Computed values

Sr3Ti2Nb2O12 (space group R3) by r2SCAN → density 5.00 g/cc, energy above the convex hull of competing phases 36 meV atom⁻¹, cohesion energy 6.51 eV per atom
spinel CdRh2O4 by r2SCAN → density 7.46 g/cc, energy above the convex hull of competing phases -53 meV atom⁻¹, cohesion energy 4.36 eV per atom
BiCdO2Br (space group #63) by r2SCAN+rVV10 → net magnetization 0.00 μB per atom
ScRhSi (space group #62), (101) face by RPBE → adsorption energy of intact N2 (RPBE) -0.32 eV
Zn- and S-doped GaAs (N_Zn = 10^19.3 cm⁻³, N_S = 10^17.3 cm⁻³, T_growth = 1000 °C, anion share = 0.68) by our DFT code (r2SCAN) → log10 of the hole concentration in cm⁻³ 19.30, log10 of the compensating charge concentration in cm⁻³ 17.15, log10 of the solubility limit in cm⁻³ 20.82, μ − μ_sat -0.423 eV
CsBaInTe3 (space group #12) by r2SCAN+rVV10 → average volume per atom 44.0 Å³ per atom
Th2Ni4Cu4P (space group #38) by r2SCAN → density 10.01 g/cc, energy above the convex hull of competing phases 75 meV atom⁻¹, cohesion energy 4.94 eV per atom, DOS at EF 0.60 per eV per atom
TlScTe2 (space group #164) by r2SCAN+rVV10 → average volume per atom 31.6 Å³ per atom
PbFCl-type PbIF by HSE06+D3 → calculated Eg 2.48 eV
Si(111) surface functionalized with an equimolar mixed monolayer of As, CF3 and SiH3 by VASP (PBE) → grafting energy E_graft 0.0841 eV per site, ionisation energy 5.31 eV
ZrVSe (space group #139) by r2SCAN+rVV10 → density 7.43 g/cc, cohesion energy 5.34 eV per atom, DOS at EF 0.621 per eV per atom
NiP (space group #194) by r2SCAN → net magnetization 0.00 μB per atom
LiMgPd (space group P4/nmm) by r2SCAN → average volume per atom 16.1 Å³ per atom
KLuO2 (space group #166) by DD-r2SCANH with spin-orbit coupling → calculated Eg 6.89 eV
Si: the Si(001) surface with 1 Ge, 1 P and 3 H added, structure e02e2a by our DFT code (PBEsol) → net change in energy since the start -0.57 eV
CN|Si1Ge4Si1|NC at −2% strain with 19×10¹² electrons per cm² by our DFT code (LDA, charged gate) → voltage on the gate -1.94 V, capacitance-equivalent thickness t_CET 1.70 nm
BaCu2Ga (space group R-3m), (10-14) surface by r2SCAN → vacuum work function 2.69 eV
B2 ScRu by r2SCAN → E_f -0.56 eV per atom [lab value: formation enthalpy = -89 kJ/mol, or -0.4612 eV/atom (powder, direct synthesis calorimetry)]
Ba4Al2Hf2O11 (space group R-3m) by r2SCAN → average volume per atom 15.0 Å³ per atom
Ge: germanium with 1 O, 2 P and 1 H added, and 2 Ge removed, in charge state +1, structure 469e57 by our DFT code (PBEsol) → net change in energy since the start 0.68 eV
Li2ZnSiO4 (space group Pmn21) by r2SCAN → E_f -2.50 eV per atom
CsTlSnCl6 (space group #216) by r2SCAN+rVV10 → average volume per atom 28.4 Å³ per atom
Ba2PdF6 (space group #64) by HSE06 → calculated Eg (direct) 4.14 eV
PbLu3V4O16 (space group #82) by G0W0 from r2SCAN, before the exciton → calculated G₀W₀ quasiparticle gap (excitonic effects neglected) 2.05 eV